Task: estimate the GGA-PBEsol result for CsI [Fm-3m].
Answer: shear modulus (Hill average) 4.43 GPa, Young's modulus (Hill average) 11.58 GPa, elastic constant C11 24.95 GPa, elastic constant C12 2.56 GPa and elastic constant C44 2.10 GPa
In experiments on CsI (cubic, Pm-3m), the shear modulus is 7.1 GPa (polycrystal, 293 K) and the Young's modulus is 18 GPa (293 K, polycrystal average from single-crystal data).

Q: What does GW (G0W0@PBE) give for zinc-blende InP [F-43m] (+1% uniaxial strain along [111])?
A: The calculated smallest direct gap is 1.127 eV.
In the lab, InP (F-43m) shows a band gap of 1.3 eV (p-type).

Q: What does PET-OMAD-S (machine-learned potential) give for omega-phase titanium (-1% uniaxial strain along [1-100])?
A: The volume is 16 Å³/atom.
Experiment gives unstrained Ti (P63/mmc) a volume of 17.66 Å³/atom (diffraction).

Task: estimate the GGA-PBEsol result for InGa3P4 [P-4m2].
Answer: shear modulus (Hill average) 46.17 GPa, Young's modulus (Hill average) 116.1 GPa, elastic constant C11 149.5 GPa, elastic constant C12 29.83 GPa and elastic constant C13 58.56 GPa